TiZr<sub>2</sub>SiO<sub>8</sub> (I-4) | DFT-PBEsol | average electron effective mass: 2.23 mₑ
Ti<sub>2</sub>CN (R-3m), at 2.5 GPa | DFT-PBEsol | relative change in volume ΔV/V<sub>0</sub>: -0.860 %
IrPtGeSi (Pm) | DFT-PBEsol | volume: 15.3 Å3/atom
TiSiO4 (I41md), +1.5% biaxial strain in the (100) plane, other dimensions held | DFT-PBE | mean nearest-neighbour distance: 1.818 Å | shortest center-to-vertex distance in the O coordination polyhedron: 1.760 Å | longest O bond length in the first coordination shell: 2.015 Å
V<sub>3</sub>Co (Pm-3n) | DFT-PBE | volume: 12.6 Å3/atom
BiMn<sub>2</sub>SbO<sub>6</sub> (R3) | DFT-PBEsol | maximum local spin moment: 3.665 Bohr magnetons
Na<sub>5</sub>InS<sub>4</sub> (P2<sub>1</sub>/m), -0.75% equibiaxial strain in (010) | DFT-PBEsol | longest In bond length in the first coordination shell: 2.491 Å | strain along the (010) plane normal: 0.672 %
SnSi5C6 (P3m1), -1.5% biaxial strain in the (0001) plane | GFN1-xTB (tight binding) | hole effective mass m<sub>h</sub>* harmonically averaged over directions: 1.310 mₑ
tetragonal barium titanate, -3.6% equibiaxial strain in (001) | DFT-PBEsol | calculated energy band gap: 1.85 eV; vs measured: unstrained BaTiO3 (tetragonal, P4mm): band gap 3.2 eV
Zr<sub>3</sub>Si<sub>3</sub>N<sub>8</sub> (P-6), constrained to the Ge<sub>3</sub>Si<sub>3</sub>N<sub>8</sub> lattice | DFT-PBE | mean nearest-neighbour distance: 1.786 Å | average distance from the Zr site to its 4 nearest neighbors: 2.035 Å
AuCuIn2Sn6 (C2) | PBE+rVV10L (remark: doubtful) | D(E) averaged from about 0.2 eV below to about 0.2 eV above E<sub>F</sub>: 0.406 states/eV per atom
cubic Laves phase CaAl<sub>2</sub>, at 2 GPa | vdW-DF-cx | volume: 20.4 Å3/atom; vs measured: CaAl2 (Fd-3m) at ambient pressure: volume 21.49 Å³/atom (diffraction)
YLuTa<sub>2</sub>O<sub>8</sub> (P2), -1.2% equibiaxial strain in (010) | DFT-PBEsol | average electron effective mass: 1.69 mₑ
ordered GaTe0.25Se0.25S0.5, 2D form | DFT-PBEsol | average electron effective mass: 0.19 mₑ
MnFeAs (P4/nmm), uniaxially strained by +1.5% along [110] | PET-OMat-S (machine-learned potential) | volume: 13.8 Å3/atom; vs measured: unstrained MnFeAs (P4/nmm): volume 14.00 Å³/atom (diffraction)
IrAuAg<sub>2</sub> (Pmm2) | PET-OMat-S (machine-learned potential) (remark: without LO-TO splitting) | top zone-centre optical mode: 180 cm-1